## orthorhombic W2GeSi3(010) slab (space group Amm2, no. 38), 4.6 Å thick
rev-vdW-DF2 results
WF: 4.8 eV

## ZrPtGe2 (space group Pmn21), (100) surface, 8.1 Å film
r2SCAN meta-GGA results
WF: 4.1 eV

## TaAsP (space group C2/m), (100) surface, 11.9 Å film
DFT (PBE) results
WF: 4.7 eV

## GeSb2SeTe3, As substituting for Te (next to 3 Sb) in a sheet, 1 in 12
DFT (PBEsol) results
remark: doubtful
WF: 5.0 eV

## hexagonal columbium carbide(10-10) slab (space group P63/mmc, no. 194), 5.4 Å thick
DFT (PBE) results
WF: 3.8 eV
observed: NbC (Fm-3m): work function 4.1 eV

## rhombohedral Ti2CN(10-10) slab (space group R-3m, no. 166), 3.5 Å thick
r2SCAN meta-GGA results
WF: 3.1 eV

## tetragonal PtCdSb3 (space group I4mm, no. 107), ultrathin sheet, 2L
PBE+D3(BJ) results
remark: doubtful
WF: 4.4 eV

## ZrCuInBi (space group P4/nmm), (100) surface, 4.2 Å film
WC results
WF: 4.3 eV

## PdPtF6 (space group R-3), (11-20) surface, 5.3 Å film
r2SCAN meta-GGA results
WF: 8.1 eV

## BaAgBi (space group P63/mmc), (11-20) surface, 7.4 Å film
DFT (PBEsol) results
WF: 3.6 eV

## orthorhombic Hf2Al3(100) slab (space group Fdd2, no. 43), 4.7 Å thick
r2SCAN meta-GGA results
WF: 4.4 eV

## rhombohedral HfMoFe2Sb2(11-20) slab (space group R3m, no. 160), 4.2 Å thick
RPBE+U results
remark: doubtful
WF: 4.0 eV

## AlCu, (001)-oriented film, thickness t ≈ 13 Å (ordered-cell indices)
PBE+D3(BJ) results
WF: 4.3 eV

## monoclinic FeNi2Br6 (space group C2/m, no. 12), ultrathin sheet, 1-layer
DFT (PBEsol) results
WF: 5.2 eV

## titanium(IV) selenide, antimony-for-titanium substitution (Sb_Ti) in a sheet, with 8.33% antimony and +3% equibiaxial strain in the sheet plane
WC results
WF: 5.5 eV

## hexagonal PbCdTe2 (space group P63mc, no. 186), ultrathin sheet, 1-layer
DFT-LDA results
remark: doubtful
WF: 3.3 eV

## tetragonal Cu2TlS2(101) slab (space group I4/mmm, no. 139), 7.1 Å thick
DFT (PBEsol) results
WF: 5.3 eV

## krutaite (copper diselenide), (110)-oriented surface, 8.7 Å thick
DFT (PBE) results
WF: 5.2 eV

## trigonal WMo2CrN4(11-20) slab (space group P-3m1, no. 164), 7.0 Å thick
DFT (PBE) results
remark: doubtful
WF: 4.3 eV

## gray As (space group R-3m), (11-20) surface, 9.5 Å film
DFT (PBEsol) results
WF: 4.8 eV
observed: As (R-3m): work function 3.75 eV (polycrystal, not well substantiated, photoelectric)

## rhombohedral indium metal(11-20) slab (space group R-3m, no. 166), 9.0 Å thick
DFT (PBE) results
WF: 3.6 eV
observed: In (I4/mmm): work function 4.12 eV

## orthorhombic TiTaNbMo3(010) slab (space group Cmm2, no. 35), 9.1 Å thick
DFT-LDA results
WF: 4.8 eV

## TaMoN2, (10-10) film, about 7 Å thick
PW91 results
WF: 4.4 eV

## trigonal Sn3SiGeC3 (space group P3m1, no. 156), ultrathin sheet, 2L
revPBE results
remark: doubtful
WF: 4.0 eV

## nickeline (nickel monoarsenide), (11-20)-oriented surface, 3.6 Å thick
DFT-LDA results
WF: 4.9 eV

## TiPtSe2STe, ultrathin sheet
DFT (PBEsol) results
remark: doubtful
WF: 4.6 eV

## palladium(001) slab, 5.9 Å thick
DFT (PBEsol) results
WF: 5.2 eV
observed: Pd (Fm-3m): work function 4.99 eV (Richardson value, thermionic emission)

## LaYGeI2 (space group R3m), sheet, 2 layers
DFT (PBEsol) results
remark: doubtful
WF: 4.9 eV

## rhombohedral MoAsI (space group R3m, no. 160), ultrathin sheet, 2L
PBE+D3(BJ) results
remark: doubtful
WF: 5.3 eV

## Li3InGa, (11-20)-oriented film, ≈9 Å thick, In → Cd substitution at the outermost In sites
RPBE results
WF: 3.6 eV

## orthorhombic RhIrO4(010) slab (space group Cmmm, no. 65), 6.4 Å thick
DFT (PBE) results
WF: 6.2 eV

## trigonal AuCu2(11-20) slab (space group P-3m1, no. 164), 6.8 Å thick
DFT-LDA results
WF: 5.0 eV